When the (100) surface of Ca2Ag (I4/mmm) (7.3 Å film) is calculated with r2SCAN (remark: doubtful), the density of states within about 0.2 eV of the Fermi level is 0.898 states/eV per atom.
When a Hf substitutional on Ta (HfTa) (next to 4 As and 2 P) in AsNb₃P₅Ta₃ (#1) (1/12 substitution) is calculated with rev-vdW-DF2 (remark: doubtful: it includes the strain energy of another functional's geometry), the substitution energy is -0.48 eV.
We ran r²SCAN+rVV10 on a Co substitutional on Mn (CoMn) in GaMnRh₂ (#225) (1/8 substitution) and found that its substitution energy is 0.87 eV.
When the neutral B self-interstitial (Bᵢ) in B₂C₂Y (#127) (40-atom cell, μi = μi(pure element)) is calculated with PBEsol, the formation energy is 2.26 eV.
When the BiSn₃Te₄(101̄0) surface (#166) (d_slab = 5.3 Å) is calculated with LDA, the density of states within about 0.2 eV of the Fermi level is 0.275 states/eV per atom.
When a neutral Mg vacancy (VMg) in HgMgS₂ (#166) (28 atoms/cell) is calculated with r2SCAN, the mean outward shift of the defect site's first shell of neighbours is 0.037 Å and the largest shift of a host atom is 0.090 Å.
When the FrI₃Zn(010) surface (#36) (d_slab = 7.4 Å) is calculated with HSE06, the ionization potential is 6.53 eV.
When the (100) surface of HfPt2Si2 (I4/mmm) (3.9 Å film) is calculated with PBEsol, the work function is 4.66 eV.
We ran r2SCAN on a Cu substitutional on Fe (CuFe) (site 2 of 4) in Fe₈Hf₃Sn (#8) (1/24 substitution) and found that its density of states within about 0.4 eV of the Fermi level is 0.595 states/eV per atom, its spin polarisation near the Fermi level is -19.37 %, its net spin moment of the cell is 43.95 μB and its largest spin moment on one atom is 2.329 μB.
When a neutral O vacancy (VO) (next to 1 Ge and 2 Hf) in GeHf₂O₈Ti (#10) (24 atoms/cell) is calculated with HSE06, the theoretical widest gap near the Fermi level is 2.228 eV and the theoretical gap between filled and empty levels is 2.228 eV.
We ran r²SCAN+SOC on LaPdZnGa2 (I-4m2) (remark: doubtful: it includes the strain energy of another functional's geometry) and found that its formation energy is -0.70 eV/atom.
We ran DD-PBE0 on a Cd substitutional on Mg (CdMg) in β-NaFeO2-type MgN₂Si (1/8 substitution) and found that its theoretical widest gap near the Fermi level is 5.556 eV and its theoretical gap between filled and empty levels is 5.556 eV. In experiments on undoped MgN2Si (wurtzite-type superstructure, orthorhombic, Pna21), the band gap is 5.6 eV (powder, X-ray absorption and emission spectroscopy).